Calculated properties

| crystal | symmetry | system | theory | remark | result | experimental value |
|---|---|---|---|---|---|---|
| LaScIn2N4 | Cmmm | - | r²SCAN | - | D(E) averaged from about 0.2 eV below to about 0.2 eV above E_F 0.055 states/eV per atom | - |
| TiAuAl | F-43m | - | MS2 | - | ΔH_f -0.46 eV per atom | - |
| SrZn₂N₂ (strontium zinc nitride) | P-3m1 | - | TPSSh | - | calculated smallest valence-to-conduction band gap at the same k-point 1.179 eV | band gap 1.6 eV (powder) |
| La₂AsTe | R-3m | - | HSE | - | bulk elastic modulus 64 GPa | - |
| Ag3In2GaS6 | C2/m | - | r²SCAN | - | avg. distance from Ga to its 6 NNs 2.472 Å; avg. distance from In to its 6 NNs 2.616 Å | - |
| intermetallic LaY₃Ni₄ | Cm | - | LAK | doubtful: it includes the strain energy of another functional's geometry | enthalpy of mixing ΔH_mix from the Cmcm end members LaNi and YNi 11.10 meV per atom | - |
| intermetallic CaLa₂Ru | R-3m | - | BLYP | doubtful: it includes the strain energy of another functional's geometry | ΔH_f -0.25 eV per atom | - |
| CsAcSeTe | R3m | -2.4% uniaxial strain along [0001] | r²SCAN | - | lowest zone-center optical phonon frequency (negative if imaginary) 51.12 cm⁻¹ | - |
| rhenium diboride (ReB₂) | R-3m | ε_biax = -1.6% in the (10-10) plane | r²SCAN | - | D(E) averaged from about 0.2 eV below to about 0.2 eV above E_F 0.258 states/eV per atom; strain energy 10.88 meV per atom; average in-plane stress (σ_xx + σ_yy)/2 (tensile > 0) -12.54 GPa | - |
| LiSnAs (lithium tin arsenide) | R-3m | - | r2SCAN+rVV10 | - | lowest zone-center optical phonon frequency (negative if imaginary) 60.96 cm⁻¹ | - |
| intermetallic VCu₃ | Pm-3m | - | r²SCAN | - | volume per atom 12.6 Å³ per atom | - |
| Cs₃AuBr₂ (cesium gold bromide) | I4/mmm | keeping the Cs₃AuI₂ lattice | r²SCAN | - | calculated band gap 3.22 eV | - |
| KNaZn₂As₂ (potassium sodium zinc arsenide) | P-3m1 | - | MS2 | - | calculated smallest valence-to-conduction band gap at the same k-point 0.668 eV | - |
| SrLaZnNbO6 | P1 | - | GGA-PBEsol | - | ΔH_f -2.82 eV per atom | - |
| intermetallic VGa | Cmcm | ε_biax = +1.5% in the (001) plane | GGA-PBEsol | - | volume per atom 13.9 Å³ per atom | - |
| CdInPS | R3m | - | GGA-PBEsol | - | bulk elastic modulus 64 GPa | - |
| Al₃P₂As | P3m1 | - | GGA-PBEsol | - | static dielectric constant κ 10.9 | - |
| orthorhombic beta-lithium aluminium oxide | - | - | GGA-PBEsol | without LO-TO splitting | ω_max(Γ) 802 cm⁻¹ | - |
| iodine(I) fluoride (IF) | Cmcm | - | PET-MAD-S 1.6+D3(BJ) (machine-learned potential) | doubtful: it relaxed to a cell whose proportions differ from the given one's by over 8% | maximum phonon frequency at Γ (simulation cell) 426.2 cm⁻¹ | - |
| Ga₅P₂As₂Sb | R3m | - | GGA-PBEsol | doubtful | κ_L,c(300 K) 11.86 W m⁻¹ K⁻¹ | - |
| niobium monoarsenide (NbAs) | I4₁md | ε_biax = -2% in the (110) plane | GGA-PBEsol | without LO-TO splitting | ω_max(Γ) 306 cm⁻¹ | unstrained NbAs (non-centrosymmetric body-centred tetragonal (NbAs type), I41md): highest zone-centre phonon 268.2 cm⁻¹ (single crystal, 300 K, polarized micro-Raman) |
| intermetallic TiZnIn₂ | P4/mmm | - | GGA-PBEsol | - | D(E) averaged from about 0.2 eV below to about 0.2 eV above E_F 0.338 states/eV per atom; Fermi-surface average of v_F 5.825 10⁵ m/s; arithmetic mean of the Voigt and Reuss shear moduli 56.92 GPa; VRH-averaged elastic modulus E 142.6 GPa; elastic stiffness coefficient c11 173.4 GPa; elastic stiffness coefficient c12 56.20 GPa | - |
| CsSbTe₂ | R-3m | - | mBJ | doubtful | hole conductivity effective mass (directional harmonic mean) 0.599 m_e | - |
| strontium disilicide (SrSi₂) | P6₃/mmc | - | r2SCAN+SOC | - | volume per atom 23.3 Å³ per atom | SrSi2 (P4332): volume 23.26 Å³/atom (diffraction) |